{"compound": "Ga3PAsSb", "space_group": "Imm2", "method": "PET-OMAD-S (machine-learned potential)", "θD from the mean sound velocity [K]": 302.2}
{"compound": "NbWS3Se", "space_group": "P3m1", "system": "As substituting for Se, 25% As", "method": "GFN1-xTB (tight binding)", "N(E) within ~0.4 eV of EF [states/eV per atom]": 0.697}
{"compound": "ordered PtGe0.5Si0.5(100) slab", "space_group": "Pmn21", "system": "7.2 Å film", "method": "DFT-PBE", "N(E) within ~0.2 eV of EF [states/eV per atom]": 0.407}
{"compound": "HfTiSe4", "space_group": "Pc", "system": "(010) surface, 19.4 Å film", "method": "DFT-PBEsol", "surface energy per unit area [J/m^2]": 1.0}
{"compound": "BaCd2P2", "space_group": "P-3m1", "system": "neutral Ba vacancy, 30-atom cell", "method": "DFT (r2SCAN)", "theoretical width of the largest electronic gap close to EF [eV]": 1.151, "theoretical electronic gap between occupied and empty levels [eV]": 0.000, "expt.": "undoped BaCd2P2 (P-3m1): band gap = 1.46 eV (powder, photoluminescence)"}
{"compound": "GaInNSb(11-20) slab", "space_group": "R3m", "system": "3.9 Å film", "method": "DFT-PBEsol", "theoretical lowest direct bandgap [eV]": 1.593}
{"compound": "ordered Hf0.5Ti0.5N(110) slab", "space_group": "P4/mmm", "system": "6.6 Å film", "method": "RPBE", "N(E) within ~0.2 eV of EF [states/eV per atom]": 0.417}
{"compound": "GeSb2S4", "space_group": "R3m", "system": "Ti replacing Sb (TiSb) (site 1 of 2), 1 in 8", "method": "DFT (LDA)", "remark": "doubtful", "total spin moment per cell [μ_B]": 0.001, "maximum local spin moment [μ_B]": 0.001}
{"compound": "CsCl-type RuSi", "method": "DFT-PBE", "V/N [A^3/atom]": 13}
{"compound": "ordered Mg0.5Zn0.5Cl2", "space_group": "C2/m", "method": "PBE+D3(BJ)", "effective mass of electrons [m₀]": 0.47}
{"compound": "alpha-quartz GeO2", "system": "F replacing O (FO), 1 in 18", "method": "SevenNet-l3i5 (machine-learned potential)", "substitutional energy [eV]": 0.6}
{"compound": "Hf3CN2", "space_group": "P21/m", "method": "DFT (LDA)", "N(E) within ~0.4 eV of EF [states/eV per atom]": 0.257}
{"compound": "tetragonal GeS2(110) slab", "space_group": "I-42d", "system": "9.8 Å film", "method": "RPBE", "electron affinity χ [eV]": 4.5}
{"compound": "InGaSe2", "space_group": "P-3m1", "system": "Si substituting for Ga, under -1.2% of biaxial strain in the (0001) plane, 1 in 8", "method": "SevenNet-l3i5 (machine-learned potential)", "remark": "doubtful: it includes the strain energy of another functional's geometry", "substitutional energy [eV]": 0.9}
{"compound": "TaC", "space_group": "P63mc", "method": "DFT (r2SCAN)", "a-axis length [Å]": 3.413, "c-axis lattice parameter [Å]": 11.07}
{"compound": "Si4N4SeO", "space_group": "Cm", "system": "neutral N-site vacancy (VN) (site 2 of 2), 30-atom cell", "method": "PBE+D3(BJ)", "total spin moment per cell [μ_B]": 1, "maximum local spin moment [μ_B]": 0.379}
{"compound": "TiSiO4", "space_group": "I41md", "method": "DFT (r2SCAN)", "density ρ [g cm⁻³]": 4.254, "average nearest-neighbor distance [Å]": 1.788, "a-axis length [Å]": 6.183, "c-axis lattice parameter [Å]": 5.715, "avg. distance from Ti to its 6 NNs [Å]": 1.943, "avg. distance from Si to its 6 NNs [Å]": 1.810}
{"compound": "Cr2In", "space_group": "I4/mmm", "system": "(110) surface, 8.5 Å film", "method": "r2SCAN+rVV10", "remark": "doubtful: it includes the strain energy of another functional's geometry", "surface energy per unit area [J/m^2]": 1.7}
{"compound": "LiBeAs", "space_group": "P4/nmm", "system": "(001) surface, 18.2 Å film", "method": "PBE0@PBE", "theoretical lowest direct bandgap [eV]": 2.416}
{"compound": "Al4TaTi", "space_group": "Amm2", "method": "revPBE", "remark": "doubtful: it includes the strain energy of another functional's geometry", "formation energy per atom [eV atom⁻¹]": -0.3}
{"compound": "Ti", "system": "(10-10) film, about 14 Å thick, with Mo for the outermost Ti", "method": "DFT-PBEsol", "work function Φ [eV]": 4.4}
{"compound": "NiAl", "system": "(110) film, about 8 Å thick, with Ti for the outermost Al", "method": "DFT-PBE", "work function Φ [eV]": 4.2}
{"compound": "WSeTe", "space_group": "P-3m1", "system": "free-standing 2D crystal, 3 layers", "method": "PBE+D3(BJ)", "remark": "doubtful", "electron affinity χ [eV]": 4.1}
{"compound": "NiTeSe", "space_group": "P3m1", "system": "(11-20) surface, 9.2 Å film", "method": "DFT (LDA)", "N(E) within ~0.2 eV of EF [states/eV per atom]": 0.526}
{"compound": "Sr2H2ClBr", "space_group": "P4mm", "system": "Se replacing Cl (SeCl), 1 in 4", "method": "PBE+D3(BJ)", "remark": "doubtful: it includes the strain energy of another functional's geometry", "substitutional energy [eV]": 3.0}
{"compound": "AgYSb2(100) slab", "space_group": "P4/nmm", "system": "8.6 Å film", "method": "DFT-PBEsol", "average nearest-neighbor distance [Å]": 2.884, "film thickness (nucleus to nucleus) [Å]": 7.044, "separation of the closest pair of atoms [Å]": 2.684}
{"compound": "Al3Cu4(11-20) slab", "space_group": "R-3m", "system": "4.0 Å film", "method": "EAM (force field)", "surface energy per unit area [J/m^2]": 1.5}
{"compound": "KNbO3", "space_group": "P4mm", "system": "under +2.25% of biaxial strain in the (001) plane", "method": "DFT-PBEsol", "theoretical width of the largest electronic gap close to EF [eV]": 1.471, "theoretical electronic gap between occupied and empty levels [eV]": 1.471}
{"compound": "Si-XII", "system": "substitutional As (AsSi) (site 2 of 2), 1 in 32", "method": "revPBE", "remark": "doubtful: it includes the strain energy of another functional's geometry", "substitutional energy [eV]": 0.5}
{"compound": "NiAs-type CrSb(10-10) slab", "space_group": "P63/mmc", "system": "13.9 Å film", "method": "DFT-PBE", "surface energy per unit area [J/m^2]": 0.9}
{"compound": "WCrTi2C4", "space_group": "R-3m", "method": "DFT (r2SCAN)", "N(E) within ~0.4 eV of EF [states/eV per atom]": 0.456}
{"compound": "Mo3TiN4", "space_group": "P-6m2", "system": "neutral Mo-site vacancy (VMo) (site 2 of 2), 32-atom cell, from the pure elements", "method": "PET-OMat-S (machine-learned potential)", "formation enthalpy [eV]": 1.3}